Calculated properties

ZrPbO3 [P21/m, no. 11], uniaxially strained by +2.4% along [010] by PET-OMAD-S (machine-learned potential) => V/N 14 Å3/atom [lab value: unstrained ZrPbO3 (Pbam): volume 14.25 Å³/atom (300 K, diffraction)]
LaGaAsBi [C2221], at 2 GPa by GGA-PBEsol => D(E) averaged from about 0.2 eV below to about 0.2 eV above EF 0.090 states/eV per atom